Computed values

| Crystal | Symmetry | System | experiment | Theory | Remark | Result |
|---|---|---|---|---|---|---|
| monoclinic SnSiGe2 | #6 | point defect As_Ge (site 2 of 6), As doping level: 16.7% | - | LDA | - | DOS within ~0.4 eV of EF 0.208 states/eV per atom |
| monoclinic Sn3S2Se4 | #12 | free-standing 2D crystal, 2 monolayers | - | LDA | - | cleaving energy 0.21 J/m² |
| B20 NiSi | - | - | NiSi (Pnma): volume = 12.09 Å³/atom (diffraction) | PBEsol | - | V/N 11.2 Å^3/atom |
| orthorhombic PbO | #31 | free-standing 2D crystal, 1L | - | PBE | - | valence band maximum below the vacuum level 4.64 eV |
| monoclinic Mo3W2 | #12 | - | - | PBE | - | DOS within ~0.2 eV of EF 0.576 states/eV per atom |
| orthorhombic Au4InCuNi6 | #25 | - | - | PBEsol | - | ρ 12.03 g/cm3; mean nearest-neighbour (NN) spacing 2.468 angstrom; unit-cell parameter a 4.260 angstrom; b-axis length 4.966 angstrom; length of lattice vector c 8.603 angstrom; average distance from In to its 6 nearest neighbors 2.589 angstrom |
| trigonal AlTaTiC | #164 | (10-10) face, 5.3 Å thick | - | PET-OMat-S (machine-learned potential) | - | surface energy γ 2.50 J/m² |
| trigonal CdH2O2 | #164 | free-standing 2D crystal, 4 monolayers | - | r2SCAN+rVV10 | - | electron affinity χ 2.14 eV |
| 2H-WSSe | - | free-standing 2D crystal, 2 monolayers | WSSe (P3m1): optical gap = 1.89 eV (film, 1 layer, 4 K, reflectance contrast and photoluminescence) | LDA | - | calculated electronic band gap 0.93 eV |
| Pd5Au3 | I4/mmm | - | - | SevenNet-l3i5 (machine-learned potential) | - | G_VRH 43.43 GPa; VRH-averaged elastic modulus E 119.3 GPa; highest Gamma-point phonon wavenumber of the calculated cell 172.7 cm⁻¹; mixing enthalpy (reference states: Au and Pd, both in space group Fm-3m) -74.23 meV atom⁻¹; isotropic Poisson ratio (VRH) 0.373; longitudinal acoustic velocity (polycrystalline average) 3.886 km/s |
| cubic MgTi | #221 | (110) face, 7.1 Å thick | - | PBE | - | work function φ 3.62 eV |
| 3R-RhAgO2 | - | point defect Mn_Ag, Mn doping level: 14.3% | - | PBE | - | unit-cell parameter a 3.108 angstrom; length of lattice vector c 18.70 angstrom; mean distance between the dopant and its 2 nearest neighbours 1.943 angstrom; volumetric strain based on volume per atom -0.650 % |
| CoCr3S4Br4 | - | free-standing 2D crystal | - | HSE03 | - | largest atomic spin magnetic moment 3.111 μ_B |
| hexagonal NbSiC2 | #186 | point defect Ga_Si, on 1 of 8 sublattice sites | - | r2SCAN | - | DOS within ~0.4 eV of EF 0.357 states/eV per atom |
| cubic Cd2RbCsF6 | #225 | - | - | revPBE+D3 | - | Debye temperature from elastic constants 291.2 K |
| orthorhombic Al4GaP5 | #44 | (100) face, 7.8 Å thick | - | r2SCAN+rVV10 | - | calculated minimum direct energy gap 1.751 eV |
| hexagonal CdAg3 | #194 | - | - | PET-OMat-S (machine-learned potential) | - | formation enthalpy -0.06 eV atom⁻¹ |
| HfZrTiGeO8 | I-4 | - | - | SevenNet-l3i5 (machine-learned potential) | - | formation enthalpy -2.89 eV atom⁻¹ |
| LaAlO3 | Imma | - | La2Al2O6 (R-3c): formation enthalpy = -3588 kJ/mol (298 K) | MACE-MPA-0 (machine-learned potential) | - | formation enthalpy -3.47 eV atom⁻¹ |
| CuGaS2 | Cm | Mg substituting for Cu, under -1% of biaxial strain in the (10-10) plane, 25% Mg | - | PBE | - | DOS within ~0.4 eV of EF 0.194 states/eV per atom |
| monoclinic Ge2STe | #8 | (010) face, 8.1 Å thick | - | PBE | - | electron affinity χ 4.00 eV |
| orthorhombic MoWTe4 | #51 | - | - | rev-vdW-DF2 | doubtful | electron effective mass m* 0.47 m₀ |
| GeS | - | point defect Sb_Ge in a sheet, Sb doping level: 25% | - | PBE | doubtful | work function φ 3.90 eV |
| orthorhombic SnGe | #44 | (010) face, 19.7 Å thick hydrogen-passivated film | - | PBE | - | DOS within ~0.2 eV of EF 0.018 states/eV per atom; surface formation energy with respect to the bulk and H2 molecules 0.413 J/m² |